We ran revM06 on LaAuS2 (Pc) and found that its computed minimum vertical band gap is 4.338 eV. We ran WC on wurtzite HgTe and found that its V/N is 34.7 Å³ per atom. As measured, HgTe (F-43m) has a volume of 34.01 Å³/atom (diffraction).